According to r2SCAN, Be4Te3Se (Amm2) (+3% biaxial strain in the (010) plane) has a cell volume per atom of 23.0 Å3/atom.
At the PBEsol level, VNb2 (I4/mmm) shows a cell volume per atom of 16.0 Å3/atom.
At the HSE06 level, Y3PtNi2 (No. 123) shows a cell volume per atom of 19.9 Å3/atom.
According to r2SCAN, Sc3PdO (No. 140) has a cell volume per atom of 16.4 Å3/atom.
According to PBEsol, scheelite-type LuVO4 (I41/a) has a cell volume per atom of 11.2 Å3/atom. When LuVO4 (I41/amd) is measured, the volume is 12.80 Å³/atom (298 K, diffraction).
At the optPBE-vdW level, W2S3Te (No. 6) shows a cell volume per atom of 21.1 Å3/atom.
At the PBEsol level, CsLiZnF6 (No. 149) shows a cell volume per atom of 16.2 Å3/atom.
According to BEEF-vdW, AlP (No. 136) ((100) biaxial strain, ε = +0.5%) has a cell volume per atom of 21.9 Å3/atom.
At the r2SCAN level, Y2Sc3In2N7 (R3m) (-1.5% biaxial strain in the (0001) plane) shows a cell volume per atom of 12.4 Å3/atom.
At the PBEsol level, Ta2W2Mo (No. 107) ([100] axis strained uniaxially by +2%) shows a cell volume per atom of 16.4 Å3/atom.
At the r2SCAN50 level, Li2Al2SSe3 (No. 5) shows a cell volume per atom of 21.8 Å3/atom.
According to HSE06+D3(BJ), AuNO2F6 (P2/m) (at 1.5 GPa) has a cell volume per atom of 12.7 Å3/atom.
According to MACE-MPA-0 (machine-learned potential), TaMoW6 (No. 123) has a cell volume per atom of 16.2 Å3/atom.
At the PET-OMat-S (machine-learned potential) level, InAl2P2Sb (No. 8) shows a cell volume per atom of 25.3 Å3/atom.
At the SevenNet-l3i5 (machine-learned potential) level, RbF2 (I4/mmm) (+3% uniaxial strain along [100]) shows a cell volume per atom of 20.3 Å3/atom.
According to optPBE-vdW, Cr3WSb8 (No. 89) ((110) biaxial strain, ε = -2.4%) has a cell volume per atom of 20.7 Å3/atom.
At the r2SCAN level, La4InAgS8 (No. 216) shows a cell volume per atom of 28.8 Å3/atom.
At the LDA level, B2 CoGa (No. 221) shows a cell volume per atom of 11.1 Å3/atom. Measurements on it find a volume of 11.98 Å³/atom (diffraction).
At the PBEsol level, BaGeTe2 (No. 166) shows a cell volume per atom of 33.5 Å3/atom.
According to r2SCAN, NaLi3Be2Te3S (No. 8) has a cell volume per atom of 21.5 Å3/atom.
According to EAM (force field), CoCu5 (No. 12) has a cell volume per atom of 11.7 Å3/atom.
According to HSE06, Be2HgZnSe4 (No. 156) has a cell volume per atom of 21.4 Å3/atom.
According to PET-OMAD-S (machine-learned potential), Pd2Cu2InSn (No. 107) ((110) biaxial strain, ε = +0.8%) has a cell volume per atom of 16.4 Å3/atom.
According to SCAN, ZrTiPd2Cu2Al2 (P-4m2) has a cell volume per atom of 14.8 Å3/atom.